HSE run on SnTe [Cmcm, orthorhombic] finished: computed energy gap = 0.21 eV [expt.: SnTe (phase not stated): band gap = 0.3 eV (8e+20 carriers per cm³, 4.2 K, p-type, tunnelling)]
HSE run on ZnTeO4 [F-43m, cubic] finished: computed energy gap = 3.90 eV
r²SCAN run on BaMg2O3 [C2/m, monoclinic] finished: computed energy gap = 3.35 eV
G0W0 with spin-orbit coupling run on BiRuTe [P21/c, monoclinic] finished: computed energy gap = 0.52 eV
r²SCAN run on stannite Cu2ZnSiTe4 [I-42m, tetragonal] finished: computed energy gap = 0.50 eV [expt.: band gap = 1.47 eV (stannite, 300 K, direct)]
optB86b-vdW run on Pd3Te4 [C2/m, monoclinic] finished: computed energy gap = 0.00 eV [expt.: Pd1.5Te2 (alloy): band gap = 0 eV (a metal, no gap)]
r²SCAN+U run on MgTi2O4 [I41/a] finished: computed energy gap = 0.96 eV
HSE run on Cs2TeS4 [C2/m] finished: computed energy gap = 2.18 eV
r²SCAN+rVV10 run on Ca3SbP [Pm-3m, cubic] finished: computed energy gap = 1.00 eV
HSE run on cubic GaAs finished: computed energy gap = 1.45 eV [expt.: band gap = 1.43 eV (zincblende)]
HSE run on rock-salt LiBr [Fm-3m, cubic] finished: computed energy gap = 6.31 eV [expt.: optical gap = 7.2 eV (lowest absorption peak)]
HSE run on Ag2B2Se3S [C2, monoclinic] finished: computed energy gap = 2.63 eV